In3ScS6 (space group R3, no. 146), Ga_{In} defect (site 1 of 3), sublattice concentration 1/12 | HSE06 hybrid DFT | computed widest band gap in the vicinity of the Fermi level: 2.319 eV | computed occupied-unoccupied gap: 2.319 eV
AgK5O2Cl2 (space group Cmmm, no. 65), neutral V_{K} defect (13-fold site), 30-atom cell, μi = μi(pure element) | r2SCAN meta-GGA | formation energy: 2.63 eV
TiVO3 (space group R32), neutral V vacancy, 40-atom cell, from the pure elements | HSE06 hybrid DFT (remark: not the ground state; doubtful: it includes the strain energy of another functional's geometry) | formation energy: 2.77 eV
ordered Cd0.875Hg0.125S0.75Se0.25 (space group P3m1, no. 156), Bi_{Se} defect (next to 4 Cd), sublattice concentration 1/6 | r2SCAN meta-GGA (remark: doubtful: the moment doesn't fit the electron count, so bands are partly filled on this k-mesh) | total magnetization of the cell: 0.755 Bohr magnetons | maximum local spin moment: 0.231 Bohr magnetons
ordered In0.75Al0.25Sb (space group R3m, no. 160) | r2SCAN meta-GGA | computed widest band gap in the vicinity of the Fermi level: 0.384 eV | computed occupied-unoccupied gap: 0.384 eV
Sc2Ti2CBi2 (space group I4/mmm, no. 139) | PET-MAD-S 1.6 (machine-learned potential) | cell volume per atom: 19.7 Å³ per atom
Ni5Nb3Sb5 (space group C2, no. 5), Ti_{Nb} defect (site 1 of 2), sublattice concentration 1/6 | DFT-LDA (remark: doubtful: it includes the strain energy of another functional's geometry) | substitutional energy: -0.50 eV
Pt2CaGeSi (space group P4/nmm, no. 129), (100) slab, 6.4 Å thick | r2SCAN meta-GGA | average nearest-neighbor distance: 2.551 Å | vertical distance between the film's topmost and bottommost nuclei: 4.664 Å | shortest interatomic distance: 2.326 Å
Zr3C2N, (10-10) film, about 8 Å thick ({211} on the underlying cubic axes), with B for the outermost C | HSE06 hybrid DFT | E_vac − EF: 3.89 eV
CaSr2I6, neutral V_{Sr} defect in a sheet, calculated in a cell of 45 atoms | HSE06 hybrid DFT | valence band maximum below the vacuum level: 6.90 eV
Nb5Se4 (space group I4/m, no. 87), S_{Se} defect, sublattice concentration 1/12 | HSE06 hybrid DFT | density of states N(E) averaged over approximately EF ± 0.4 eV: 0.404 states/eV per atom
Hf2ZrS4Se2 (space group C2), sheet, 1 layer | rVV10 | formation energy per atom: -1.47 eV per atom
Ga8N3As4Sb (space group P3m1, no. 156), Si_{As} defect (site 2 of 4), Si doping level: 8.33% | HSE06 hybrid DFT | density of states N(E) averaged over approximately EF ± 0.4 eV: 0.086 states/eV per atom
rocksalt gallium(III) nitride | HSE06 hybrid DFT | computed widest band gap in the vicinity of the Fermi level: 1.908 eV | computed occupied-unoccupied gap: 1.908 eV [lab value: GaN (adamantine): band gap = 3.4 eV (300 K)]
AlCuAgTi (space group P4mm, no. 99), (110) slab, 6.0 Å thick | PET-OMAD-S (machine-learned potential) | surface formation energy: 1.65 J/m^2
K2NaBP2 (space group C2/m) | r2SCANh | computed widest band gap in the vicinity of the Fermi level: 2.635 eV | computed occupied-unoccupied gap: 2.635 eV
Pt3AlCu2Ti4 (space group Amm2, no. 38) | r2SCAN meta-GGA (remark: doubtful: it includes the strain energy of another functional's geometry) | mixing enthalpy with respect to I4mm Ti2CuAl2 and I4mm Ti2CuPt2: -44.31 meV per atom
Ga3RuCa2 (space group P63/mmc, no. 194) | DFT (PBEsol) | computed E_gap: 0.00 eV
chalcopyrite copper indium sulfide | DFT (PBEsol) | bulk modulus B0: 76 GPa [lab value: bulk modulus = 75 GPa]
PdSe6I2 (space group P-1, no. 2), 2D sheet, thickness 1 layer | EV93 | EA: 3.97 eV
AlCdSbTe (space group R3m, no. 160), Zn_{Cd} defect, sublattice concentration 1/7 | r2SCAN meta-GGA | substitutional energy: -0.03 eV
RuW8 (space group I4/mmm, no. 139), (110) slab, 13.3 Å thick | DFT (PBEsol) | density of states N(E) averaged over approximately EF ± 0.2 eV: 0.918 states/eV per atom
Sc3Te2S2 (space group P-1, no. 2), Br_{S} defect, sublattice concentration 1/10 | PET-MAD-S 1.6 (machine-learned potential) | substitutional energy: 1.33 eV
Pd2Co (space group C2/m, no. 12), (001) slab, 17.8 Å thick | HSE03 (remark: doubtful: it includes the strain energy of another functional's geometry) | surface formation energy: 1.00 J/m^2
Ti2VFe (space group P4/mmm), Mn substituting for V, 1 in 8 | HSE06 hybrid DFT | density of states N(E) averaged over approximately EF ± 0.4 eV: 0.519 states/eV per atom
AgHgSI (space group P212121), (010) surface, 3.8 Å film | DFT (PBEsol) | EA: 3.60 eV
ordered Sn0.2Ge0.8S0.8Te0.2 (space group R3m, no. 160), (11-20) slab, 3.9 Å thick | r2SCAN meta-GGA | valence band maximum below the vacuum level: 5.12 eV
IrCoCu2Al6 (space group P3m1) | mBEEF | density of states N(E) averaged over approximately EF ± 0.4 eV: 0.276 states/eV per atom
Zr3S3Se2Te (space group Cm, no. 8), 2D sheet, 2 ML | HSE06+D3 | cleavage energy: 0.24 J/m^2
Ag2CuSbSe4 (space group I-42m), (100) surface, 11.5 Å film | BEEF-vdW | E_vac − EF: 5.16 eV
Al5Co4Mn (space group P4/mmm, no. 123), (110) slab, 6.0 Å thick | r2SCAN meta-GGA (remark: doubtful) | E_vac − EF: 4.81 eV
Ti3NbHfC5 (space group R3m, no. 160), Zr_{Ti} defect (site 3 of 3), sublattice concentration 1/12 | r2SCAN meta-GGA | substitutional energy: 0.29 eV